In experiments on Al1 H3 (R-3c) at ambient pressure, the optical gap is 3.72 eV (powder, UV-vis diffuse reflectance absorption edge). DFT-PBEsol gives Al1 H3 (R-3c) (P = 1.5 GPa) a calculated direct band gap of 2.633 eV.
DFT-HSE06 gives Al2 As3 In1 (I-4m2) (lattice parameters set to GaAl2As3 values) a calculated direct band gap of 2.233 eV.